Simulation summary

A Va_Ge[0] center in ordered Ge0.25Si0.75 (space group P3m1, No. 156) (germanium-rich, 36 atoms/cell) was studied in PBE, where its E_form equals 3.04 eV. Within PBEsol, Sb substituting for Mo (site 2 of 2) in TiMo3N4 (space group P-6m2) (1 in 12) is found to have a ΔE_sub of 4.87 eV. GaScY2N4 (space group R3m, No. 160) was studied in PBE, where its hole conductivity effective mass (directional harmonic mean) equals 0.609 m_e. Within SevenNet-0 (machine-learned potential), ZnAl3 (space group P63/mmc, No. 194) is found to have a C44 of 11.55 GPa, a highest zone-center phonon frequency of the computed cell of 245.8 cm⁻¹, a mixing enthalpy (reference states: Al and Zn, both in space group P63/mmc) of 18.31 meV/atom, a Poisson's ratio (Voigt–Reuss–Hill average) of 0.399, a longitudinal wave velocity of the polycrystalline aggregate of 4.725 km s⁻¹ and a transverse elastic wave velocity in the polycrystal of 1.934 km s⁻¹. A Va_Au[0] center in AuNa2 (space group I4/mcm, No. 140) (sodium-rich, 24 atoms/cell) was studied in PBEsol, where its E_form equals 0.45 eV. SrAu5 (space group P6/mmm) was studied in PBEsol, where its lattice parameter along the a axis equals 5.597 angstrom and its lattice constant c equals 4.574 angstrom. Experimentally, SrAu5 (P6/mmm) has a = 5.627, c = 4.616 Å (diffraction). A Fe_Cu[0] center (next to 4 S) in FeCu2SSe2 (space group P3m1, No. 156) (relative to the pure elements, supercell of 36 atoms) was studied in PET-OMat-S (machine-learned potential), where its E_form equals -0.30 eV. In3PAsSb (010) (space group Cm, No. 8) (t_film = 8.7 Å) was studied in SCAN (remark: doubtful: it includes the strain energy of another functional's geometry), where its surface energy equals 0.52 J/m². Within PW91, a two-dimensional structure of β-MgCl2 (4 monolayers) is found to have a computed smallest valence-to-conduction band gap at the same k-point of 5.732 eV. As measured, bulk MgCl2 (R-3m) has a band gap of 7.5 eV (estimated from Cl K X-ray emission and absorption spectra). Ag2Li2Cl3Br (space group R3m, No. 160) was studied in PBEsol, where its hole conductivity effective mass (directional harmonic mean) equals 0.940 m_e, its G_VRH equals 11.25 GPa, its aggregate Young's modulus Y (VRH) equals 30.89 GPa, its C11 equals 54.75 GPa and its C12 equals 29.41 GPa. A Va_S[0] center (site 2 of 3) in WNbS3Te (space group P3m1, No. 156) (24-atom host supercell) was studied in PBE+D3(BJ), where its density of states N(E) averaged over approximately E_F ± 0.4 eV equals 0.361 states/eV per atom. Within r2SCAN+rVV10, a Va_In[0] center (site 3 of 4) in Sc3In4GaBAl3N12 (space group P3, No. 143) (24-atom host supercell) is found to have a computed HOMO-LUMO energy gap ΔE_HL of 0.714 eV. A two-dimensional structure of VHf3Se8 was studied in PBE (remark: doubtful), where its workfunction equals 5.28 eV. BiIn2Ag3O6 (010) (space group C2/m, No. 12) (t_film = 15.3 Å) was studied in r²SCAN (remark: doubtful: it includes the strain energy of another functional's geometry), where its surface energy equals 0.92 J/m². Ta3NbSi4C8 (space group P3m1) was studied in PET-MAD-S 1.6 (machine-learned potential), where its compression modulus equals 210 GPa. Within LDA, a Va_Ba[0] center (10-fold site) in Ba3GeO5 (space group I4/mcm, No. 140) (36-atom host supercell) is found to have a total magnetic moment per cell of 2 μ_B and a largest local spin magnetic moment μ_spin of 0.438 μ_B.